MoTe2 (P63/mmc): calculated and measured properties

Direct gap
- calculated, HSE06+D3: 1.34 eV
- expt.: 1.03 eV (smallest direct gap, room-temperature photoluminescence)
- expt.: 1.06 eV (smallest direct gap, spectroscopic ellipsometry)

Static dielectric constant
- calculated, HSE06+D3: 17.8
- expt.: 22.3 (2H, in the basal plane, infrared reflectivity)

Highest zone-center phonon (calculated without LO-TO splitting)
- calculated, HSE06+D3: 314 cm⁻¹
- expt.: 290 cm⁻¹ (micro-Raman)

Electronic dielectric constant
- calculated, r2SCAN: 17.25
- calculated, HSE06+D3: 16.43
- calculated, r²SCAN with independent particles and HSE06's gap: 16.72
- expt.: 20.3 (2H, in the basal plane, infrared reflectivity)

Band gap
- calculated, DD-r²SCANH with spin-orbit coupling: 0.83 eV
- calculated, G0W0 from r²SCAN, by G0W0, as the ionisation rates use it: 0.80 eV
- calculated, HSE06+D3: 0.88 eV
- expt.: 1.0 eV (indirect, bulk)

Density
- calculated, HSE06+D3: 8.48 g/cm³
- expt.: 7.8 g/cm³ (2H (α))
- expt.: 7.7 g/cm³ (hexagonal, 298 K)
- expt.: 7780 kg/m³, or 7.78 g/cm³

Volume
- calculated, HSE06+D3: 22.93 Å³/atom
- expt.: 24.96 Å³/atom (diffraction)